Calculated properties

Compound	Symmetry	System	Functional	Remark	Result	lab value
Bi4O7	P-1	-	HSE06	-	theoretical minimum direct energy gap 2.29 eV	band gap 1.82 eV (powder, UV-vis diffuse reflectance)
tetragonal TaAs	I4₁md, #109	-	r²SCAN	only rough, in a semimetal	intermediate principal plasma energy normalized to the largest 1	-
TbInO3	P63cm	-	r²SCAN	-	lattice thermal conductivity along the a axis at 300 K from the Boltzmann transport equation with r2SCAN 12.36 W/mK; BTE-calculated b-direction phonon thermal conductivity κph at 300 K in r2SCAN 12.36 W/mK; lattice thermal conductivity κL in the c direction at 300 K from the phonon BTE with the r2SCAN functional 14.29 W/mK; κ-weighted median phonon MFP (r2SCAN, BTE, 300 K) 147.6 nm; average lattice thermal conductivity κL at 300 K without isotope scattering (Boltzmann transport equation, r2SCAN) 13.01 W/mK; four-phonon scattering fraction for heat-carrying modes at 300 K from the Boltzmann transport equation with r2SCAN 3.5 %	-
orthorhombic Ba₂ZnS₃	Pnma, #62	temperature: 300, mass of: Ba, mass: 40.0	Boltzmann equation in r²SCAN+rVV10, with Ba's mass set to 40	-	wave-like tunneling fraction of the lattice thermal conductivity at 300 K from the Boltzmann transport equation in r2SCAN with the mass of one element altered 10.53 %; four-phonon scattering fraction for heat-carrying modes at 300 K from the Boltzmann transport equation with r2SCAN and an altered atomic mass for one element 4.8 %; phonon MFP at 50% κL accumulation at 300 K from the r2SCAN BTE with the atomic mass of one element modified 20.3 nm; lattice thermal conductivity along the a axis at 300 K from the Boltzmann transport equation in r2SCAN with the atomic mass of one element changed 2.49 W/mK; r2SCAN lattice thermal conductivity κ_lat in the b direction at 300 K from the Boltzmann transport equation with one element's mass altered 3.26 W/mK; κL along c at 300 K (r2SCAN BTE, mass of one atomic species changed) 2.21 W/mK	-